According to GW (G₀W₀@PBE), orthorhombic boron nitride (BN) (Fmm2) (uniaxial [100] strain of -2.4%) has a computed bandgap energy of 4.93 eV. When unstrained BN (hexagonal (h-BN), P63/mmc) is measured, the band gap is 5.8 eV (reflection).
According to PBE, L10 PdZn (uniaxial [001] strain of +0.8%) has a mean density of states in a window of roughly ±0.2 eV centred on E_F of 0.215 states/eV per atom and a Fermi-surface average of v_F of 11.65 10⁵ m/s.
At the r2SCAN level, hcp Hf (P63/mmc) (+0.75% biaxial strain in the (10-10) plane) shows a minimum optical phonon frequency ω_min at the Γ point (imaginary modes negative) of 85.69 1/cm.
According to r2SCAN, cubic barium metatitanate (uniaxial [110] strain of -2.4%) (remark: doubtful: the result may have an error that comes from the set-up or the analysis) has a conduction-band effective mass of 0.63 mₑ. In experiments on BaTiO3 (P4mm), the electron mass is 6.5 m_e (n-type).
According to SCAN, trigonal ordered Ga₀.₅Al₀.₅N (P3m1) has a computed bandgap energy of 3.47 eV.
At the PBE level, cubic Co₃Fe (Pm3̄m) shows an average volume per atom of 11.1 Å3/atom.
At the LDA level, shandite Co₃Sn₂S₂ (under biaxial strain of -1% in the (112̄0) plane) shows a mean density of states in a window of roughly ±0.2 eV centred on E_F of 0.619 states/eV per atom, a degree of spin polarisation around E_F of 12.99 %, a highest spin moment of any atom of 0.232 μB, a strain energy of 2.237 meV/atom and a mean in-plane stress (negative in compression) of -2.456 GPa. Measurements on unstrained Co3Sn2S2 (rhombohedral shandite-type kagome, R-3m) find an ordered moment of 0.269 μB (for Co, 2 K, neutron powder diffraction).
At the optB88-vdW level, trigonal SrCd₂As₂ (P3̄m1) (uniaxial [11̄00] strain of +3%) shows an average volume per atom of 26.7 Å3/atom.
At the PET-OMat-S (machine-learned potential) level, monoclinic PdNi₃GeSi₃ (Pm) shows an arithmetic mean of the Voigt and Reuss shear moduli of 57.20 GPa, an isotropic Young's modulus in the Voigt–Reuss–Hill (VRH) scheme of 151.9 GPa, a Poisson's ratio (Voigt–Reuss–Hill average) of 0.328, a speed of sound (longitudinal, polycrystalline) of 5.703 km s⁻¹, a transverse acoustic velocity v_T in polycrystalline form of 2.885 km s⁻¹ and a Debye temperature from elastic constants of 406.7 K.
According to PBEsol, rhombohedral AuScF₄ (R3̄m) has a conduction-band effective mass of 0.65 mₑ.
At the MACE-MPA-0 (machine-learned potential) level, hexagonal ordered Ni₂Ge₀.₅Si₀.₅ (P6̄m2) shows an average volume per atom of 11.4 Å3/atom.
At the PBE0 level, NiAs-type manganese monoselenide (under biaxial strain of -2% in the (0001) plane) (remark: doubtful: the step to a band edge, which was taken from another method's bands, may not hold here) shows a computed E_g (direct) of 3.168 eV. When MnSe (F-43m) is measured, the band gap is 3.4 eV (film).
At the PBEsol level, moissanite-6H (carborundum) (+2.4% (112̄0) biaxial strain, out-of-plane dimension fixed) shows a mean in-plane stress (negative in compression) of 12.65 GPa.
At the rev-vdW-DF2 level, monoclinic MoSn₂S₆ (C2/m) (-3.6% (001) biaxial strain, out-of-plane dimension fixed) shows a mean density of states in a window of roughly ±0.2 eV centred on E_F of 0.415 states/eV per atom, a degree of spin polarisation around E_F of 29.03 %, a highest spin moment of any atom of 0.460 μB, a strain energy of 21.98 meV/atom and a mean in-plane stress (negative in compression) of -4.933 GPa.
According to PBEsol, CsCl-type iron monoaluminide (under biaxial strain of -1% in the (110) plane) has a mean density of states in a window of roughly ±0.2 eV centred on E_F of 1.043 states/eV per atom, a Fermi-surface average of v_F of 3.256 10⁵ m/s, a degree of spin polarisation around E_F of -72.66 %, a highest spin moment of any atom of 0.730 μB and a strain energy of 3.145 meV/atom. In the lab, unstrained FeAl (Pm-3m) shows an ordered moment of 0 μB (for Fe).
According to PBE, alpha-magnesium dihydride (P4₂/mnm) (remark: without LO-TO splitting) has a highest-frequency Γ mode without LO–TO splitting of 1476 1/cm.